## Ir4SO3Cl4 (space group P3m1, No. 156)
LDA results
remark: doubtful: it relaxed to a cell whose proportions differ from the given one's by over 8%
mean electron mass: 0.77 electron masses

## In7Sn2 (space group P-31m, No. 162), +0.8% biaxial strain in the (11-20) plane
PBEsol results
calculated band gap: 0.0 eV

## ZnTe (space group P6422, No. 181)
WC results
remark: without LO-TO splitting
top optical phonon: 202 cm⁻¹
expt.: ZnTe (zinc blende, F-43m): highest zone-centre phonon = 177 cm⁻¹ (single crystal, 300 K, off-resonance Raman)

## CoAg5 (space group Cmmm, No. 65)
PBEsol results
remark: not the ground state; without LO-TO splitting
top optical phonon: 191 cm⁻¹

## Hf2SnPbO8 (space group C2, No. 5)
HSE06 results
calculated band gap: 3.5 eV

## SrZn2In (space group F-43m, No. 216), on the lattice of SrMg2In
vdW-DF3-opt2 results
lowest optical phonon at the zone centre (negative if imaginary): 35.26 cm⁻¹

## Na4SrP2 (space group R-3m)
PET-MAD-S 1.6 (machine-learned potential) results
volume: 24 Å³ per atom

## YTaN2O (space group Pmc21, No. 26)
PBEsol results
mean electron mass: 0.61 electron masses

## AgCuPS4 (space group I-4, No. 82), -1.5% biaxial strain in the (001) plane
r²SCAN results
remark: without LO-TO splitting
top optical phonon: 531 cm⁻¹

## Ba3Tl2O5Se (space group P4/mmm, No. 123)
WC results
remark: doubtful: it includes the strain energy of another functional's geometry
energy of formation: -1.7 eV per atom

## ordered Sn0.75Ge0.25Te (space group Pm-3m, No. 221)
SCAN+rVV10 results
energy of formation: -0.2 eV per atom

## wurtzite ZnSe (space group P63mc)
r²SCAN results
energy of formation: -0.8 eV per atom
expt.: ZnSe (F-43m): formation enthalpy = -163 kJ/mol, or -0.8447 eV/atom (298 K)

## Al2Se2Te (space group Immm, No. 71)
r²SCAN results
density: 4.697 g/cm³
mean distance to the nearest neighbour: 2.573 Å
lattice constant a: 3.766 Å
lattice constant b: 5.217 Å
lattice constant c: 12.22 Å
mean distance from the Al site to its 6 nearest neighbours: 2.645 Å

## L10 AuCu (space group P4/mmm, No. 123), -0.8% uniaxial strain along [001]
PBEsol results
remark: doubtful: the k-mesh, or the interpolation on it, may be too coarse
energy relative to the unstrained cell: 0.405 meV/atom
uniaxial stress, positive in tension: -0.733 GPa

## SnPbCl4 (space group P-1, No. 2)
r²SCAN results
lowest optical phonon at the zone centre (negative if imaginary): 34.71 cm⁻¹
mean electronic relative permittivity: 4.023
long-wavelength refractive index (mean over directions): 2.006

## ScCdGaAl (space group Pmmm, No. 47)
SevenNet-l3i5 (machine-learned potential) results
shear modulus (Hill average): 28.30 GPa
Young's modulus (Hill average): 75.18 GPa
Poisson's ratio (Hill average): 0.328
longitudinal speed of sound in a polycrystal: 4.441 km/s
transverse speed of sound in a polycrystal: 2.246 km/s
elastic Debye temperature: 281.9 K

## MgGeO3 (space group P21/m, No. 11), +2.4% biaxial strain in the (001) plane
HSE06+D3 results
calculated smallest direct gap: 5.126 eV
energy relative to the unstrained cell: 10.73 meV/atom
mean in-plane stress, positive in tension: 6.049 GPa
expt.: unstrained MgGeO3 (Pbca): optical gap = 5.68 eV (polycrystal, 295 K, diffuse reflectance)

## Rb3CO3F (space group P63/m, No. 176)
SG4 results
volume: 19 Å³ per atom
expt.: Rb3CO3F (R-3c): volume = 18.92 Å³/atom (diffraction)

## LaBiGa2O6 (space group Imm2, No. 44)
HSE06 results
calculated band gap: 4.3 eV

## ordered In0.75Al0.25Sb0.5As0.5 (space group Pmm2, No. 25)
PBEsol results
volume: 30 Å³ per atom

## Sc6WO12 (space group R-3, No. 148)
HSE06 results
volume: 11 Å³ per atom
expt.: volume = 11.64 Å³/atom (diffraction)

## ordered In0.4Ga0.2Al0.4Sb (space group R3m, No. 160), at 0.5 GPa
r²SCAN results
remark: without LO-TO splitting
top optical phonon: 325 cm⁻¹

## arsenopyrite-type FeSbS
r²SCAN results
remark: without LO-TO splitting
top optical phonon: 413 cm⁻¹

## ordered Ba0.5Sr0.5LaAu2Sn2 (space group C2/m, No. 12)
WC results
density of states within about 0.4 eV of the Fermi level: 0.468 states/eV per atom

## Kr (space group P63/mmc), at 1 GPa
TPSS results
calculated band gap: 7.9 eV
expt.: Kr (solid, Fm-3m) at ambient pressure: band gap = 11.7 eV

## RbSnH (space group P21/m, No. 11)
rSCAN results
calculated smallest direct gap: 0.720 eV

## Li2YScSe2S2 (space group P2/m)
PBEsol results
volume: 20 Å³ per atom

## Pb3Zn2Te5 (space group R3m)
rVV10 results
mean electron mass: 0.16 electron masses

## CaRuPtSi2 (space group I-4m2)
PBEsol results
lowest optical phonon at the zone centre (negative if imaginary): 144.9 cm⁻¹
resistivity from phonons at 300 K (in the basal plane): 14.15 μΩ cm
resistivity from phonons at 300 K (along c): 9.752 μΩ cm
electron-phonon coupling constant λ: 0.209
electrons' mean free path at 300 K: 13.86 nm

## LaScIn (space group P4/nmm)
r²SCAN results
density of states within about 0.2 eV of the Fermi level: 1.487 states/eV per atom
Drude plasma energy (mean over directions): 2.393 eV
Drude plasma energy (in the basal plane): 2.099 eV
Drude plasma energy (along c): 2.891 eV
resistivity times mean free path, ρλ (mean over directions): 15.59 10⁻¹⁶ Ω m²
resistivity times mean free path, ρλ (in the basal plane): 18.16 10⁻¹⁶ Ω m²

## MoSi2-type Au2Al (space group I4/mmm, No. 139), +0.8% uniaxial strain along [110]
EAM (force field) results
lowest optical phonon at the zone centre (negative if imaginary): 93.11 cm⁻¹

## LuNi4Au (space group F-43m), on the lattice of HfNi4Au
r²SCAN results
remark: without LO-TO splitting
top optical phonon: 363 cm⁻¹